Benchmark for CsCl-type ZnMn

Lattice constant a
- calculated, r2SCAN: 3.056 Å
- calculated, PBE: 3.022 Å
- expt.: 3.07 Å (diffraction)

Volume
- calculated, PBE: 13.85 Å³/atom
- calculated, LAK: 15.29 Å³/atom
- calculated, SevenNet-l3i5 (machine-learned potential): 13.51 Å³/atom
- calculated, r2SCAN: 14.1 Å³/atom
- calculated, RPBE: 14.37 Å³/atom
- calculated, SevenNet-0 (machine-learned potential): 13.63 Å³/atom
- calculated, MACE-MPA-0 (machine-learned potential): 13.73 Å³/atom
- calculated, OFR2: 13.83 Å³/atom
- calculated, LDA: 12.11 Å³/atom
- calculated, HISS: 15.74 Å³/atom
- calculated, PET-OMat-S (machine-learned potential): 13.61 Å³/atom
- calculated, PBEsol: 12.72 Å³/atom
- calculated, HSE06: 15.53 Å³/atom
- calculated, vdW-DF: 14.11 Å³/atom
- expt.: 14.47 Å³/atom (diffraction)